Cu3Tl2SeS [R3m]; GGA-PBEsol; D(E) averaged from about 0.2 eV below to about 0.2 eV above EF 0.237 states/eV per atom; Voigt–Reuss–Hill shear modulus 18.38 GPa; VRH Young's modulus 47.49 GPa; C11 61.01 GPa; C12 28.81 GPa; C13 24.16 GPa
Sr2IrPt3In4 [P-4m2], at 3 GPa; HSE; D(E) averaged from about 0.2 eV below to about 0.2 eV above EF 0.377 states/eV per atom
BaAg₂Ge₃ [P6/mmm]; v2-sregTM; D(E) averaged from about 0.2 eV below to about 0.2 eV above EF 0.441 states/eV per atom
Zr₄RuAlC₂ [P6̄m2], at 4 GPa; GGA-PBEsol; D(E) averaged from about 0.2 eV below to about 0.2 eV above EF 0.588 states/eV per atom
Hf₃GaC [Pm3̄m]; GGA-PBEsol; D(E) averaged from about 0.2 eV below to about 0.2 eV above EF 0.453 states/eV per atom; Voigt–Reuss–Hill shear modulus 83.24 GPa; VRH Young's modulus 212.9 GPa; C11 326.4 GPa; C12 77.80 GPa; C44 63.31 GPa
FeAg8 [I4/mmm]; r²SCAN; D(E) averaged from about 0.2 eV below to about 0.2 eV above EF 0.403 states/eV per atom; spin polarization P close to the Fermi level -40.48 %; largest atomic spin magnetic moment 3.098 Bohr magnetons
La₂CrIr₃P₄ [P4̄m2]; LDA+SOC; D(E) averaged from about 0.2 eV below to about 0.2 eV above EF 0.438 states/eV per atom; largest atomic spin magnetic moment 2.232 Bohr magnetons; maximum absolute site-resolved orbital moment m_orb 0.047 Bohr magnetons
AgCu₃In₃ [I4mm]; HSE12s (remark: doubtful: it relaxed to a cell whose proportions differ from the given one's by over 8%); D(E) averaged from about 0.2 eV below to about 0.2 eV above EF 0.330 states/eV per atom
TiB [Pnma], +4.5% uniaxial strain along [100], other dimensions held; GGA-PBEsol; D(E) averaged from about 0.2 eV below to about 0.2 eV above EF 0.513 states/eV per atom; energy relative to the unstrained structure 26.66 meV/atom; tension-positive uniaxial stress 17.57 GPa
CaTiIrAl [P4/nmm], -0.5% biaxial strain in the (110) plane; r²SCAN (remark: doubtful: the average over energy may be far from the value at the Fermi level itself, and can even change the other way); D(E) averaged from about 0.2 eV below to about 0.2 eV above EF 0.206 states/eV per atom
TiZrCN [R3m]; LAK; D(E) averaged from about 0.2 eV below to about 0.2 eV above EF 0.296 states/eV per atom; avg. Fermi velocity vF 6.726 10⁵ m/s
Mn3Sn [P63/mmc], at 2 GPa; DFT-LDA; D(E) averaged from about 0.2 eV below to about 0.2 eV above EF 1.498 states/eV per atom; spin polarization P close to the Fermi level 59.63 %; largest atomic spin magnetic moment 1.383 Bohr magnetons; vs measured: Mn3Sn (P63/mmc) at ambient pressure: ordered moment = 3 μB (for Mn, by neutron diffraction)
Ti2CrIr2CuGa2 [P-4m2]; vdW-DF; D(E) averaged from about 0.2 eV below to about 0.2 eV above EF 0.535 states/eV per atom; spin polarization P close to the Fermi level -42.83 %; largest atomic spin magnetic moment 1.438 Bohr magnetons
PtTi₄Al₅ [P4/m], +2.4% uniaxial strain along [001], other dimensions held; GGA-PBEsol; D(E) averaged from about 0.2 eV below to about 0.2 eV above EF 0.613 states/eV per atom; energy relative to the unstrained structure 4.106 meV/atom; tension-positive uniaxial stress 3.619 GPa
Mo₃Co₃Al₂ [R32]; GGA-PBEsol; D(E) averaged from about 0.2 eV below to about 0.2 eV above EF 0.863 states/eV per atom
SrAgAl₃Ga₃ [P4mm], -1.5% biaxial strain in the (100) plane; r²SCAN; D(E) averaged from about 0.2 eV below to about 0.2 eV above EF 0.228 states/eV per atom; energy relative to the unstrained structure 3.712 meV/atom; average in-plane normal stress (+ tensile, − compressive) -2.065 GPa
Nb₂MoAu₂ [I4/mmm]; r²SCAN; D(E) averaged from about 0.2 eV below to about 0.2 eV above EF 0.524 states/eV per atom; Voigt–Reuss–Hill shear modulus 70.22 GPa; VRH Young's modulus 189.0 GPa; C11 290.3 GPa; C12 175.2 GPa; C13 156.2 GPa
MoCo₃Si₅ [I4̄m2]; SCAN+rVV10; D(E) averaged from about 0.2 eV below to about 0.2 eV above EF 0.292 states/eV per atom
PtCu₃Al₄ [P4/mmm]; r²SCAN; D(E) averaged from about 0.2 eV below to about 0.2 eV above EF 0.229 states/eV per atom
Au₅AgSb [P4/mmm], -3% biaxial strain in the (100) plane; HSE; D(E) averaged from about 0.2 eV below to about 0.2 eV above EF 0.299 states/eV per atom
Ta₆V₂Pd [Immm], +1% uniaxial strain along [010]; r2SCAN+SOC; D(E) averaged from about 0.2 eV below to about 0.2 eV above EF 0.872 states/eV per atom
BaPtIrSi2 [I-4m2], on the lattice of BaPtIrGe2; HSE; D(E) averaged from about 0.2 eV below to about 0.2 eV above EF 0.315 states/eV per atom
Pd₂Cd [C2/m]; HSE; D(E) averaged from about 0.2 eV below to about 0.2 eV above EF 0.226 states/eV per atom
Mg₄Pt₂PdAg [R3̄m]; HISS; D(E) averaged from about 0.2 eV below to about 0.2 eV above EF 0.261 states/eV per atom